According to PBEsol ΔSCF, scaled to measurement, thallium calcium iodide (TlCaI3) [No. 63] has an estimated E_abs (Ce³⁺, lowest 4f→5d) of 3.30 eV.
According to PBEsol ΔSCF, scaled to measurement, SrCaSi2N4 [No. 82] has an estimated E_abs (Ce³⁺, lowest 4f→5d) of 2.73 eV.
According to PBEsol ΔSCF, scaled to measurement, Ca3Si2P2N8 [No. 81] has an estimated E_abs (Ce³⁺, lowest 4f→5d) of 2.74 eV.
According to PBEsol ΔSCF, scaled to measurement, CaSiF6 [No. 148] has an estimated E_abs (Ce³⁺, lowest 4f→5d) of 4.57 eV.